Calculated properties

- stishovite (SiO2) (P42/mnm), +4.5% uniaxial strain along [110]: DFT-PBEsol (remark: without LO-TO splitting) highest zone-center phonon frequency 894 cm-1; vs experimental value: unstrained SiO2 (P42/mnm): highest zone-centre phonon = 966.2 cm⁻¹ (Raman)
- AuMn (No. 221), ε_[001] = -0.5%, uniaxial: vdW-DF volume 17.5 Å³/atom